DFT results

| Formula | Space group | System | Method | Remark | Theoretical bandgap energy [eV] | experiment |
|---|---|---|---|---|---|---|
| rhombohedral indium monotelluride | R-3m, rhombohedral | - | rev-vdW-DF2 | doubtful: the gap is so narrow that the bands may be crossed or inverted | 0.08 | InTe (I4/mcm): band gap 0.22 eV (polycrystal, optical absorption) |
| Ruddlesden-Popper barium orthostannate | - | +4.5% shear, axes [001] and [100] | PBEsol0 | - | 5.35 | - |
| β-silicon nitride | P63/m, hexagonal | -2.25% [11-20] uniaxial strain, lateral dimensions fixed | r2SCAN meta-GGA | - | 4.89 | unstrained Si3N4 (amorphous): band gap 5.0 eV (298 K) |
| RbFeS2 | C2/c | on the lattice of RbFeSe2 | r²SCAN0 | - | 3.71 | - |
| Sr3Al2As4 | C2/c | +1.5% biaxial strain in the (100) plane, other dimensions held | DFT-LDA | - | 1.07 | - |
| trigonal RbKPdC2 (rubidium potassium palladium carbide) | P3m1, trigonal | - | DFT (PBEsol) | - | 1.42 | - |
| bct indium | - | -1% [001] uniaxial strain | HISS | - | 0.00 | unstrained In (I4/mmm): band gap 0 eV (a metal, no gap) |
| monoclinic Pb2ZnS3 (lead zinc sulfide) | C2/m, monoclinic | - | r2SCAN meta-GGA | - | 0.78 | - |